First-principles data

Calculations on delta-ZrH₂ with r2SCAN yield a formation energy of -0.63 eV/atom. As measured, ZrH2 (I4/mmm) has a formation enthalpy of -166.1 kJ/mol (298 K).
With r2SCAN, we obtain for CuS (space group P4/nmm) a formation energy of -0.12 eV/atom. In experiments on CuS (covellite, P63/mmc), the formation enthalpy is -0.275 eV/atom (298.15 K).
With HSE06, we obtain for hexagonal CaBe₂O₃ (space group P6̄2m, hexagonal) a formation energy of -2.85 eV/atom.
Calculations on tetragonal Sr₂MgH₄F₂ (space group I4/mmm, tetragonal) with r2SCAN yield a formation energy of -1.59 eV/atom.
With r2SCANh, we obtain for tetragonal Zn₁₀Si₉As₄P₁₂Te₄ (space group I4̄, tetragonal) a formation energy of -0.36 eV/atom.
With r2SCAN, we obtain for cubic ScNi (space group Pm3̄m, cubic) a formation energy of -0.47 eV/atom. As measured, it has a formation enthalpy of -89.4 kJ/mol (powder, direct synthesis calorimetry).
Calculations on hexagonal ordered Cd₀.₂₅Zn₀.₇₅Se (space group P6₃mc, hexagonal) with r2SCAN+rVV10 yield a formation energy of -0.79 eV/atom.
With r2SCAN, we obtain for tetragonal Li₅SiSb₄ (space group P4/m, tetragonal) a formation energy of -0.36 eV/atom.
Calculations on orthorhombic Ta₃Mo₅C₄N₄ (space group Pmm2, orthorhombic) with r2SCAN yield a formation energy of -0.66 eV/atom.
With r2SCAN, we obtain for cubic ordered Sn₀.₅Ge₀.₃₇₅Si₀.₁₂₅ (space group P4̄3m, cubic) a formation energy of 0.06 eV/atom.
With r2SCAN+U, we obtain for rhombohedral V₃MoO₆ (space group R3, rhombohedral) a formation energy of -2.35 eV/atom.
Calculations on Cu5HgSn2Te4Se4 (space group P-42m) with r2SCAN yield a formation energy of -0.25 eV/atom.